With PBEsol, we obtain for PdNiSi in F-43m (remark: without LO-TO splitting) a highest Γ-point phonon frequency of 297 cm⁻¹.

With LDA, we obtain for tetragonal PbHg2P2 in No. 115 (remark: without LO-TO splitting) a highest Γ-point phonon frequency of 239 cm⁻¹.

With PET-OMAD-S (machine-learned potential), we obtain for rhombohedral Ta2CS in No. 166 (-1.2% equibiaxial strain in (10-10)) (remark: without LO-TO splitting) a highest Γ-point phonon frequency of 704 cm⁻¹.

Calculations on B1 NaBr (+3% equibiaxial strain in (001)) with PBEsol (remark: without LO-TO splitting) yield a highest Γ-point phonon frequency of 154 cm⁻¹. When NaBr (Fm-3m) is measured, the highest zone-centre phonon is 135 cm⁻¹ (film, far-infrared transmission).

Calculations on BAlNP in R3m (+2% biaxial strain in the (0001) plane, other dimensions held) with PBEsol (remark: without LO-TO splitting) yield a highest Γ-point phonon frequency of 837 cm⁻¹.

With PBE+D3(BJ), we obtain for trigonal MoWS2Se2 in No. 156 (+4.5% equibiaxial strain in (0001)) (remark: without LO-TO splitting) a highest Γ-point phonon frequency of 417 cm⁻¹.

Calculations on Na3As-type Na3Sb (-0.8% equibiaxial strain in (0001)) with PBE (remark: without LO-TO splitting) yield a highest Γ-point phonon frequency of 209 cm⁻¹.

Calculations on Ba3SrTe4 in Pm-3m with r2SCAN (remark: without LO-TO splitting) yield a highest Γ-point phonon frequency of 109 cm⁻¹.

Calculations on cooperite (PtS) (+1.5% equibiaxial strain in (001)) with PBEsol (remark: without LO-TO splitting) yield a highest Γ-point phonon frequency of 473 cm⁻¹.

Calculations on In4PbI6 in Pbam with MACE-MPA-0 (machine-learned potential) (remark: without LO-TO splitting) yield a highest Γ-point phonon frequency of 117 cm⁻¹.

Calculations on MoSi2-type AlAu2 (ε_[001] = -1%, uniaxial) with PBEsol (remark: without LO-TO splitting) yield a highest Γ-point phonon frequency of 197 cm⁻¹.

Calculations on hexagonal WSi2 in No. 180 with LDA (remark: without LO-TO splitting) yield a highest Γ-point phonon frequency of 425 cm⁻¹. In experiments on WSi2 (I4/mmm), the highest zone-centre phonon is 450 cm⁻¹ (film, Raman scattering).

With MACE-MPA-0 (machine-learned potential), we obtain for NaSb in P4/mmm (on the lattice of NaPb) (remark: without LO-TO splitting) a highest Γ-point phonon frequency of 137 cm⁻¹.

Calculations on orthorhombic Zn3O2Te in No. 44 with MACE-MPA-0 (machine-learned potential) (remark: without LO-TO splitting) yield a highest Γ-point phonon frequency of 376 cm⁻¹.

With PET-OMAD-S (machine-learned potential), we obtain for rock-salt TiN in Fm-3m (+1% uniaxial strain along [111]) (remark: without LO-TO splitting) a highest Γ-point phonon frequency of 531 cm⁻¹.

With GFN1-xTB (tight binding), we obtain for NbMoW2S4Se4 in P-6m2 (remark: without LO-TO splitting) a highest Γ-point phonon frequency of 397 cm⁻¹.

Calculations on Ti in P6/mmm (+0.8% biaxial strain in the (11-20) plane) with MACE-MPA-0 (machine-learned potential) (remark: without LO-TO splitting) yield a highest Γ-point phonon frequency of 175 cm⁻¹.

Calculations on dolomite-type MgCdC2O6 in R-3 (+3.6% shear strain between [1-100] and [0001]) with PBE (remark: without LO-TO splitting) yield a highest Γ-point phonon frequency of 1398 cm⁻¹.

With SevenNet-l3i5+D3(BJ) (machine-learned potential), we obtain for 3R-MoS2 in R3m (+1.5% shear strain between [0001] and [11-20]) (remark: without LO-TO splitting) a highest Γ-point phonon frequency of 460 cm⁻¹. Experiment gives unstrained MoS2 (P63/mmc) a highest zone-centre phonon of 470 cm⁻¹ (300 K, infrared reflectivity).

Calculations on YGa2N3 in P21/m with PET-OMat-S (machine-learned potential) (remark: without LO-TO splitting) yield a highest Γ-point phonon frequency of 713 cm⁻¹.

Calculations on trigonal HgCdSTe in No. 156 with r2SCAN (remark: without LO-TO splitting) yield a highest Γ-point phonon frequency of 254 cm⁻¹.

Calculations on cubic TiRbCsCl6 in No. 216 with SevenNet-0 (machine-learned potential) (remark: without LO-TO splitting) yield a highest Γ-point phonon frequency of 304 cm⁻¹.

With LDA, we obtain for PbSe in Cmcm (remark: without LO-TO splitting) a highest Γ-point phonon frequency of 144 cm⁻¹.

Calculations on monoclinic ordered MnS0.5Te0.5 in No. 11 with SevenNet-0 (machine-learned potential) (remark: without LO-TO splitting) yield a highest Γ-point phonon frequency of 246 cm⁻¹.

With MACE-MPA-0 (machine-learned potential), we obtain for RuPtNiSi6 in P3m1 (remark: without LO-TO splitting) a highest Γ-point phonon frequency of 331 cm⁻¹.

Calculations on B1 MgO (under biaxial strain of +4.5% in the (111) plane, other dimensions fixed) with PBEsol (remark: without LO-TO splitting) yield a highest Γ-point phonon frequency of 310 cm⁻¹. Experiment gives unstrained MgO (rocksalt, Fm-3m) a highest zone-centre phonon of 396 cm⁻¹ (single crystal, 300 K, infrared spectroscopic ellipsometry).

With LDA, we obtain for Ga2PSb in P3m1 (remark: without LO-TO splitting) a highest Γ-point phonon frequency of 352 cm⁻¹.

Calculations on tetragonal Ta2NaKS6 in No. 123 with SevenNet-l3i5 (machine-learned potential) (remark: without LO-TO splitting) yield a highest Γ-point phonon frequency of 416 cm⁻¹.

With MACE-MPA-0 (machine-learned potential), we obtain for A-type Y2O3 in No. 164 (remark: without LO-TO splitting) a highest Γ-point phonon frequency of 469 cm⁻¹. Measurements on Y2O3 (Ia-3) find a highest zone-centre phonon of 592 cm⁻¹ (powder, Raman).

With PBEsol, we obtain for trigonal Al6PN5 in No. 157 (remark: without LO-TO splitting) a highest Γ-point phonon frequency of 715 cm⁻¹.

Calculations on hexagonal Cu6PtRh in No. 187 with SevenNet-l3i5 (machine-learned potential) (remark: without LO-TO splitting) yield a highest Γ-point phonon frequency of 236 cm⁻¹.

Calculations on trigonal ordered Hg0.5Zn0.5S in No. 156 with Stillinger-Weber (force field) (remark: without LO-TO splitting) yield a highest Γ-point phonon frequency of 449 cm⁻¹.